| Crystal | Symmetry | Method | Remark | Highest Γ-point phonon frequency [cm⁻¹] | experiment |
|---|---|---|---|---|---|
| C2HgN2S2 | No. 12 | DFT (LDA) | without LO-TO splitting | 2106 | highest zone-centre phonon 2112 cm⁻¹ (Raman spectroscopy) |